Formula & Space group & System & Theory & Atomic volume [A^3/atom] & experimental value \\
\hline
Bi2In2Ca & P6_3/mmc & - & r2SCAN+rVV10 & 33.8 & - \\
Fe16Ta6Si7 & Fm-3m & - & PBEsol & 11.7 & - \\
SnClF & Pnma & - & rev-vdW-DF2 & 22.4 & volume = 22.59 Å³/atom (diffraction) \\
terbium oxyselenide & P-3m1 & - & r2SCAN+rVV10 & 17.3 & - \\
Ni2BeSi & Fm-3m & - & r2SCAN & 9.8 & - \\
defect chalcopyrite cadmium gallium telluride & - & - & r2SCAN & 32.8 & volume = 31.32 Å³/atom (diffraction) \\
IST & I4/mmm & - & r2SCAN+rVV10 & 28.8 & - \\
Sn4La10O3 & I4/mmm & - & r2SCAN+rVV10 & 27.1 & - \\
Ge2Te3 & R-3 & - & rev-vdW-DF2 & 32.8 & - \\
Bi2Sc3Te & C2/m & - & r2SCAN+rVV10 & 26.3 & - \\
HgTeI & C2/m & - & r2SCAN+rVV10 & 36.8 & - \\
CsCd2Cl5 & P21/m & no spin & r2SCAN+rVV10 & 28.1 & - \\
Sr5Ta4O15 & P-3m1 & - & HSE06 & 13.3 & - \\
Sr3Zr2O7 & Cmcm & - & r2SCAN & 14.8 & - \\
AlCdCuS3 & Cm & - & r2SCAN & 20.5 & - \\
Cr2MnO8 & P-3 & - & r2SCAN+U & 13.5 & - \\
Ni2HoB & P6_422 & - & r2SCAN+rVV10 & 13.0 & - \\
lithium aluminum disulfide & Pna2_1 & - & r2SCAN & 19.8 & - \\
La6CoTl2 & Amm2 & - & r2SCAN+rVV10 & 30.7 & - \\
SnCs2Se3 & C2/m & - & r2SCAN+rVV10 & 39.3 & volume = 41.20 Å³/atom (diffraction) \\
Gd2EuSe4 & I-42d & - & r2SCAN & 24.9 & - \\
Cu4O9P2 & Pnma & - & r2SCAN+U & 11.4 & Cu4O9P2 (P-1): volume = 11.25 Å³/atom (diffraction) \\
K12Au5Bi & Immm & - & r2SCAN & 39.8 & - \\
Al3AuNb2 & P4/mmm & - & rev-vdW-DF2 & 16.5 & - \\